{"formula": "BaSO4", "sg": "Cmcm", "xc": "PET-MAD-S 1.6 (machine-learned potential)", "volume [Å³ per atom]": 16.9, "measured": "BaSO4 (Pnma): volume 14.45 Å³/atom (diffraction)"}
{"formula": "Hf2InGa", "sg": "Amm2", "xc": "DFT (r2SCAN)", "density of states within about 0.2 eV of the Fermi level [states/eV per atom]": 0.516, "mean Fermi velocity [10⁵ m/s]": 6.009, "Drude plasma energy (mean over directions) [eV]": 5.093, "resistivity times mean free path, ρλ (mean over directions) [10⁻¹⁶ Ω m²]": 12.26}
{"formula": "Ag3VS3Se", "sg": "R3m", "xc": "hybrid DFT (HSE06)", "calculated band gap [eV]": 1.67}
{"formula": "orthorhombic Hf3VSi4", "sg": "No. 47", "xc": "DFT (PBEsol)", "lowest optical phonon at the zone centre (negative if imaginary) [cm⁻¹]": -69.21}
{"formula": "hexagonal SrAuSn", "sg": "No. 194", "xc": "MACE-MPA-0 (machine-learned potential)", "remark": "without LO-TO splitting", "highest zone-center phonon [cm⁻¹]": 134}
{"formula": "trigonal Pt2Rh", "sg": "No. 164", "xc": "DFT (r2SCAN)", "density of states within about 0.2 eV of the Fermi level [states/eV per atom]": 1.777, "mean Fermi velocity [10⁵ m/s]": 3.742, "Drude plasma energy (mean over directions) [eV]": 8.050, "Drude plasma energy (in the basal plane) [eV]": 8.166, "Drude plasma energy (along c) [eV]": 7.814, "resistivity times mean free path, ρλ (mean over directions) [10⁻¹⁶ Ω m²]": 3.736}
{"formula": "rhombohedral In5NAs3Sb", "sg": "No. 160", "xc": "SevenNet-0 (machine-learned potential)", "volume [Å³ per atom]": 27.8}
{"formula": "BaAuZn2", "sg": "R-3m", "xc": "hybrid DFT (HSE06)", "formation energy [eV per atom]": -0.39}
{"formula": "InGa5P3Sb3", "sg": "P3m1", "xc": "optPBE-vdW", "volume [Å³ per atom]": 26.6}
{"formula": "orthorhombic AlBr2I", "sg": "No. 63", "xc": "DFT (r2SCAN)", "lowest optical phonon at the zone centre (negative if imaginary) [cm⁻¹]": -70.70}
{"formula": "Mg2Zn3S4Te", "sg": "R3m", "xc": "TASK", "calculated smallest direct gap [eV]": 1.659}
{"formula": "Y2LuCd3", "sg": "P-3m1", "xc": "WC", "remark": "doubtful: it includes the strain energy of another functional's geometry", "formation energy [eV per atom]": -0.36}
{"formula": "rhombohedral Cd5Sn3Se8", "sg": "No. 166", "case": "+1.5% biaxial strain in the (0001) plane", "xc": "PET-OMat-S (machine-learned potential)", "remark": "without LO-TO splitting", "highest zone-center phonon [cm⁻¹]": 138}
{"formula": "rhombohedral FrBiBr6", "sg": "No. 148", "case": "+2.25% biaxial strain in the (11-20) plane", "xc": "DFT (r2SCAN)", "volume [Å³ per atom]": 38.5}
{"formula": "rhombohedral Na2PtI6", "sg": "No. 148", "case": "+3% uniaxial strain along [11-20]", "xc": "PET-OMat-S+D3(BJ) (machine-learned potential)", "energy relative to the unstrained cell [meV/atom]": 1.726, "uniaxial stress, positive in tension [GPa]": 0.565}
{"formula": "cubic HfTi3CN3", "sg": "No. 221", "xc": "DFT (PBEsol)", "Poisson's ratio (Hill average)": 0.213, "longitudinal speed of sound in a polycrystal [km/s]": 8.502, "transverse speed of sound in a polycrystal [km/s]": 5.133, "elastic Debye temperature [K]": 783.2}
{"formula": "orthorhombic Pb4SSeTe2", "sg": "No. 25", "xc": "DFT (PBEsol)", "remark": "doubtful: the gap is so narrow that the bands may be inverted", "hole mass (harmonic mean over directions) [m_e]": 0.096}
{"formula": "Al2SnTe", "sg": "I-42d", "xc": "PBEsol+D3", "hole mass (harmonic mean over directions) [m_e]": 0.189}
{"formula": "tetragonal Hf3ZrGe4Sb4", "sg": "No. 107", "case": "at 3 GPa", "xc": "DFT (r2SCAN)", "remark": "without LO-TO splitting", "highest zone-center phonon [cm⁻¹]": 227}
{"formula": "tetragonal MgHgSe2", "sg": "No. 122", "case": "-2% uniaxial strain along [001]", "xc": "DFT (r2SCAN)", "lowest optical phonon at the zone centre (negative if imaginary) [cm⁻¹]": 28.16}
{"formula": "Hf2Ta3NbC6", "sg": "P-3m1", "xc": "SCAN", "remark": "doubtful: it includes the strain energy of another functional's geometry", "formation energy [eV per atom]": -0.81}
{"formula": "ZrAuZnSn", "sg": "Pmmm", "xc": "DFT (r2SCAN)", "lattice constant a [Å]": 4.132, "lattice constant b [Å]": 4.210, "lattice constant c [Å]": 4.357, "density [g/cm³]": 10.35, "mean distance to the nearest neighbour [Å]": 2.950}
{"formula": "tetragonal CsNa2CuO2", "sg": "No. 139", "xc": "DFT (r2SCAN)", "remark": "doubtful", "hole mass (harmonic mean over directions) [m_e]": 2.931}
{"formula": "cubic LiZrIrSi", "sg": "No. 216", "xc": "TM", "volume [Å³ per atom]": 14.5}
{"formula": "orthorhombic KCuS", "sg": "No. 62", "xc": "PET-OMAD-S (machine-learned potential)", "bulk modulus [GPa]": 18}
{"formula": "CaYGe2", "sg": "Amm2", "xc": "BEEF-vdW", "formation energy [eV per atom]": -0.71}
{"formula": "RbCdTlCl6", "sg": "P312", "case": "on the lattice of CsCdTlCl6", "xc": "DFT (PBEsol)", "remark": "without LO-TO splitting", "highest zone-center phonon [cm⁻¹]": 236}
{"formula": "orthorhombic Rb2TlSbO4", "sg": "No. 44", "xc": "MACE-MPA-0 (machine-learned potential)", "volume [Å³ per atom]": 24.0}
{"formula": "orthorhombic SO2 (sulfurous anhydride)", "sg": "No. 19", "case": "+1.5% shear strain between [001] and [010]", "xc": "HSE06+BSE", "binding energy of the lowest direct exciton [eV]": 3.619, "energy of the lowest bright exciton [eV]": 3.304}
{"formula": "tetragonal ZrNb2Mo", "sg": "No. 123", "xc": "DFT (r2SCAN)", "density [g/cm³]": 8.357, "mean distance to the nearest neighbour [Å]": 2.833, "lattice constant a [Å]": 3.250, "lattice constant c [Å]": 7.015, "mean distance from the Nb site to its 13 nearest neighbours [Å]": 3.020}
{"formula": "orthorhombic NiAlGa", "sg": "No. 38", "xc": "hybrid DFT (HSE06)", "remark": "doubtful: the k-mesh, or the interpolation on it, may be too coarse", "density of states within about 0.2 eV of the Fermi level [states/eV per atom]": 0.304}
{"formula": "ScInSb2S6", "sg": "R3m", "xc": "r²SCAN+rVV10", "calculated smallest direct gap [eV]": 0.986}